Computed values

When MnFe3 in P4/mmm, #123 is calculated with MACE-MPA-0 (machine-learned potential), the mean atomic volume is 11.5 Å3/atom.

When AgInNb2O7 in I-4m2, #119 (under an applied pressure of 2.5 GPa) is calculated with PET-MAD-S 1.6+D3(BJ) (machine-learned potential), the mean atomic volume is 13.7 Å3/atom.

We ran DFT-LDA on antifluorite Na2Se in Fm-3m (+1% biaxial strain in the (110) plane) and found that its mean atomic volume is 25.0 Å3/atom. Measurements on unstrained Na2Se (Fm-3m) find a volume of 26.31 Å³/atom (diffraction).

When Zr2V3W4Mo in Cmm2, #35 (+2% uniaxial deformation along [010]) is calculated with MACE-MPA-0 (machine-learned potential), the mean atomic volume is 16.6 Å3/atom.

When Sr3SnSe in P3m1, #156 is calculated with GGA-PBE, the mean atomic volume is 40.7 Å3/atom.

When ZnSnPAs in Pmm2 is calculated with rev-vdW-DF2, the mean atomic volume is 24.9 Å3/atom.

When Mg3Zn2O5 in C2/m, #12 is calculated with GGA-PBEsol, the mean atomic volume is 9.5 Å3/atom.

We ran PET-OMAD-S (machine-learned potential) on ScInO3 in R32, #155 (+1.6% uniaxial deformation along [11-20]) and found that its mean atomic volume is 12.2 Å3/atom.

We ran rigid-ion Morse (force field) on GeSi3O8 in Immm, #71 (under an applied pressure of 8 GPa) and found that its mean atomic volume is 8.4 Å3/atom.

We ran PET-OMat-S (machine-learned potential) on B2 TmMg and found that its mean atomic volume is 26.3 Å3/atom. Experimentally, it has a volume of 26.24 Å³/atom (diffraction).

When wurtzite CdTe in P63mc, #186 is calculated with PET-MAD-S 1.6 (machine-learned potential), the mean atomic volume is 35.2 Å3/atom. Experimentally, CdTe (F-43m) has a volume of 34.01 Å³/atom (diffraction).

When Mn4ZnO8 in C2/m, #12 ((001) biaxial strain, ε = +0.8%) is calculated with GGA-PBE, the mean atomic volume is 11.5 Å3/atom.

When PtAuSn2 in P-3m1, #164 is calculated with PET-OMat-S (machine-learned potential), the mean atomic volume is 22.2 Å3/atom.

When Sr2CaHf2O7 in I4mm, #107 is calculated with MACE-MPA-0+D3(BJ) (machine-learned potential), the mean atomic volume is 14.4 Å3/atom.

We ran SevenNet-l3i5 (machine-learned potential) on Hf2TaTiO8 in Pmm2, #25 and found that its mean atomic volume is 10.9 Å3/atom.

When Sr2SnTiO6 in Pmm2, #25 is calculated with revPBE, the mean atomic volume is 13.6 Å3/atom.

When Zr2Ag in I4/mmm (at 1.5 GPa) is calculated with PET-OMat-S (machine-learned potential), the mean atomic volume is 21.2 Å3/atom. Experiment gives Zr2Ag (I4/mmm) at ambient pressure a volume of 21.08 Å³/atom (diffraction).

When Hg2SSe in P3m1 is calculated with DFT-LDA, the mean atomic volume is 26.5 Å3/atom.

We ran GGA-PBE on Co3NiSi4 in R3 (-1.5% uniaxial strain along [1-100]) and found that its mean atomic volume is 10.9 Å3/atom.

When eta2-AlCu (+3% uniaxial deformation along [001]) is calculated with r²SCAN, the mean atomic volume is 13.9 Å3/atom. In experiments on unstrained AlCu (C2/m), the volume is 14.03 Å³/atom (diffraction).

When Th3Au4 in R-3, #148 is calculated with SevenNet-0 (machine-learned potential), the mean atomic volume is 25.1 Å3/atom.

When TiSi7C8 in P3m1 is calculated with GFN1-xTB (tight binding), the mean atomic volume is 11.3 Å3/atom.

We ran revPBE on spinel MgRh2O4 in Fd-3m, #227 and found that its mean atomic volume is 11.8 Å3/atom. Experiment gives it a volume of 11.08 Å³/atom (diffraction).

We ran GGA-PBE on V6GeSi in Pm-3 (-1.2% uniaxial strain along [001]) and found that its mean atomic volume is 13.2 Å3/atom.

We ran PBE+U on La4CuCrO8 in P4/mmm and found that its mean atomic volume is 14.8 Å3/atom.

When Ca3Zn4As4 in Immm, #71 (under an applied pressure of 5 GPa) is calculated with MACE-MPA-0 (machine-learned potential), the mean atomic volume is 19.7 Å3/atom.

When Hg2SnSe2Te in P3m1 (at 1.5 GPa) is calculated with MACE-MPA-0 (machine-learned potential), the mean atomic volume is 26.3 Å3/atom.

We ran GGA-PBEsol on Pd in Fm-3m and found that its mean atomic volume is 14.6 Å3/atom. In experiments on it, the volume is 14.75 Å³/atom (diffraction).

When NbRuCo in Imma, #74 ((100) biaxial strain, ε = +2%) is calculated with PET-OMat-S (machine-learned potential), the mean atomic volume is 14.5 Å3/atom.

We ran GGA-PBE on Sn3Al in P4/mmm, #123 (remark: doubtful: the cell's symmetry or starting geometry may have kept it from a lower structure) and found that its mean atomic volume is 25.2 Å3/atom.

When Hf2TiO6 in P-3m1, #164 is calculated with CHGNet 0.3.0 (machine-learned potential), the mean atomic volume is 10.4 Å3/atom.

When HfZrGe2O8 in Pmm2, #25 is calculated with PBE+D3(BJ), the mean atomic volume is 10.7 Å3/atom.